Computed values

| compound | space group | case | theory | result | experiment |
|---|---|---|---|---|---|
| cubic Ba2MnTeO6 | #225 | - | spin-polarised G₀W₀@r2SCAN (with PBEsol+U's spin-orbit coupling added) | exchange splitting of the conduction band edge from G0W0 on top of r2SCAN including spin-orbit coupling 0.00 eV; G0W0 quasiparticle band gap including spin-orbit coupling (r2SCAN starting point) 2.33 eV; spin-orbit-corrected offset of the lowest empty d level above E_C in single-shot GW starting from r2SCAN 3.12 eV | - |
| cubic Fe2TaIn | #225 | - | r²SCAN | formation energy from the elements 0.0 eV/atom | - |
| tetragonal LiAcTiO4 | #82 | - | HSE | formation energy from the elements -3.1 eV/atom | - |
| rock salt SnTe | - | - | r²SCAN | formation energy from the elements -0.3 eV/atom | formation enthalpy -0.3144 eV/atom (298 K, mass spectrometry of the vapour) |
| tetragonal Cs2CuFeCl6 | #139 | - | r²SCAN | formation energy from the elements -1.5 eV/atom | - |
| tetragonal ZrO2 | #85 | - | r²SCAN | net magnetization 0.0 μB per atom | - |
| orthorhombic FeSiN2 | #33 | - | r²SCAN | density 4.49 g/cc; formation energy with respect to competing phases 72 meV atom⁻¹; E_coh 5.45 eV/atom | - |
| tetragonal FeAl3 | #136 | compare: mixture | LDA against the same mixture | formation energy with respect to competing phases (LDA) -27 meV atom⁻¹ | - |
| cubic Ni2P | #225 | - | GGA-PBE | formation energy from the elements -0.5 eV/atom | Ni2P (P-62m): formation enthalpy -44 kcal/mol (298 K) |
| orthorhombic Li2FeSiO4 | #74 | - | r2SCAN+U | cell volume per atom 11 Å3/atom | Li2FeSiO4 (Pmn21): volume 10.44 Å³/atom (diffraction) |
| hexagonal Hf3Ta2Si3B | #193 | - | r²SCAN | formation energy from the elements -0.8 eV/atom | - |
| BiSBr | Pnma | - | r²SCAN | r2SCAN electronic dielectric constant 6.92 | - |
| HgSi2O4Cl2 | P-1 | - | HSE | calculated min. direct gap 4.24 eV | - |
| Fe2O3 | Cmc21 | - | GGA-PBE | density 3.34 g/cc; formation energy with respect to competing phases -27 meV atom⁻¹; E_coh 5.12 eV/atom | Fe2O3 (R-3c): cohesive energy 2404.3 kJ/mol (standard enthalpy of atomisation at 298 K); Fe2O3 (α, R-3c): density 5.24 g/cm³ (mineral) |
| Er3Ag3Sb4 | I-43d | - | r²SCAN | cell volume per atom 24 Å3/atom | - |
| hexagonal TiP | #194 | spin polarisation off | r²SCAN | shear modulus 98 GPa; Young's modulus E 241 GPa | - |
| monoclinic Na2Pb2S3 | #15 | - | HSE | calculated min. direct gap 1.96 eV | - |
| orthorhombic Li4CoO4 | #63 | - | r2SCAN+U | cell volume per atom 10 Å3/atom | - |
| orthorhombic Ta2NiB2Se | #59 | - | r2SCAN+rVV10 | density 11.35 g/cc; formation energy with respect to competing phases 192 meV atom⁻¹; E_coh 6.74 eV/atom; electronic DOS g(E_F) 0.41 per eV per atom | - |
| tetragonal ThOsIrSi2 | #129 | - | r²SCAN | density 12.81 g/cc; formation energy with respect to competing phases 13 meV atom⁻¹; E_coh 7.09 eV/atom; electronic DOS g(E_F) 0.48 per eV per atom | - |
| U2Si | C2/m | no spin | r²SCAN | cell volume per atom 19 Å3/atom | - |
| hexagonal ZrBi | #194 | - | GGA-PBE | formation energy from the elements -0.3 eV/atom | - |
| Ba2AlRuO6 | P-3m1 | - | r²SCAN | maximum on-site magnetic moment 1.38 μB; magnetization 0.00 T; lowest energy among non-FM spin configurations, referenced to FM -184 meV per magnetic atom | - |
| orthorhombic Li2CuTaSe4 | #28 | - | HSE | cell volume per atom 28 Å3/atom | - |